calcium titanium oxide (CaTiO<sub>3</sub>) (space group No. 38) by GGA-PBEsol → average volume per atom 11.5 Å^3/atom; vs experiment: CaTiO3 (Pnma): volume 11.18 Å³/atom (diffraction)